Simulation summary

* YNbO4 (yttrium orthoniobate) (I41/amd): DFT-PBEsol electron band mass 0.99 m₀
* V4Ni2P3, (010) film, about 10 Å thick ({10-10} on the underlying hexagonal axes), with Nb for the outermost V: hybrid DFT (HSE06) computed VBM–CBM gap 0.00 eV
* Ni3In (P63/mmc), antimony incorporated on the indium sublattice, 1 in 6: PBEsol+DMFT largest screened d-shell local moment in the paramagnetic phase 0.163 Bohr magnetons, instantaneous d-shell moment (maximum over sites) 1.002 Bohr magnetons
* α-Ga2O3 (R-3c): r²SCAN+D3(BJ) (remark: doubtful: it includes the strain energy of another functional's geometry) ΔHf -2.11 eV atom⁻¹; vs experiment: Ga2O3 (monoclinic, C2/m): formation enthalpy = -1089.1 kJ/mol (298 K)
* Ni2AuIn (1 0 0) surface (I-4m2), 7.6 Å film: DFT (r2SCAN) computed VBM–CBM gap 0.00 eV
* FeCoPt2 (0 1 0) surface (Cm), 5.4 Å film: DFT-PBEsol workfunction 4.83 eV
* Sc2InS (11-20) surface (R3m), 8.8 Å film: hybrid DFT (HSE06) (remark: doubtful: it includes the strain energy of another functional's geometry) surface energy γ 1.14 J/m²
* AgCuAl2Te4 (I-42m): PET-OMat-S (machine-learned potential) ΔHf -0.34 eV atom⁻¹
* Cu2SnBr6 (R-3): rVV10 frequency of the lowest Γ-point optical mode (negative values denote imaginary frequencies) 46.21 cm-1
* SrIn2I4 (C2/m), (100) surface, 12.2 Å film: DFT-PBEsol ionization energy 5.59 eV
* AgInP2Se6 (P-31c): r²SCAN+D3(BJ) hole effective mass (harmonic mean over directions) 0.842 m₀
* KScSe2, (11-20) film, about 14 Å thick (on the ordered crystal's own axes), with Ag for the outermost K: DFT (r2SCAN) EA 3.98 eV
* MoVS3Te (P3m1): TM density of states within about 0.4 eV of the Fermi energy 0.311 states/eV per atom, spin polarization near the Fermi level -34.33 %, max. atomic spin moment ms 0.891 Bohr magnetons
* In3Ga2N5 (Imm2), neutral gallium monovacancy, 30-atom cell, from the pure elements: hybrid DFT (HSE06) energy of formation 7.64 eV
* In2B2PAs3 (Cm): DFT (r2SCAN) lattice constant a 13.73 angstrom, unit cell dimension b 3.754 angstrom, c-axis lattice parameter 6.757 angstrom
* wurtzite-derived Mg2PN3, titanium incorporated on the magnesium sublattice, 1 in 12: r²SCAN50 (remark: doubtful) computed widest DOS gap near the Fermi level EF 5.779 eV; vs experiment: undoped Mg2PN3 (Cmc21): band gap = 5.0 eV (powder, diffuse reflectance)
* Ca3Cd4 (Immm): hybrid DFT (HSE06) ΔHf -0.30 eV atom⁻¹
* Y2ScInN4 (Pmm2), titanium incorporated on the indium sublattice, 1 in 4: hybrid DFT (HSE06) computed highest occupied to lowest unoccupied eigenvalue gap 0.000 eV
* Zr2PdAl2 (1 0 0) surface (P4/mbm), 19.4 Å film: DFT (LDA) workfunction 3.71 eV
* Ta3Ti2VC6 (P-1), Sn substituting for Ta (site 2 of 2), 1 in 6: PET-MAD-S 1.6 (machine-learned potential) substitution energy 5.10 eV
* TaW2Mo (0 1 0) surface (Imm2), 11.2 Å film: DFT (r2SCAN) workfunction 4.75 eV
* Zr5AlSn3 (P63/mcm), neutral Sn interstitial, 36-atom cell, from the pure elements: hybrid DFT (HSE06) (remark: doubtful: it includes the strain energy of another functional's geometry) energy of formation 3.63 eV
* RuPt2Al4 (0001) surface (R-3m), 13.7 Å film: DFT (r2SCAN) density of states within about 0.2 eV of the Fermi energy 0.363 states/eV per atom
* ScAlO3 (P21/m), (010) surface, 6.5 Å film: DFT (r2SCAN) ionization energy 5.67 eV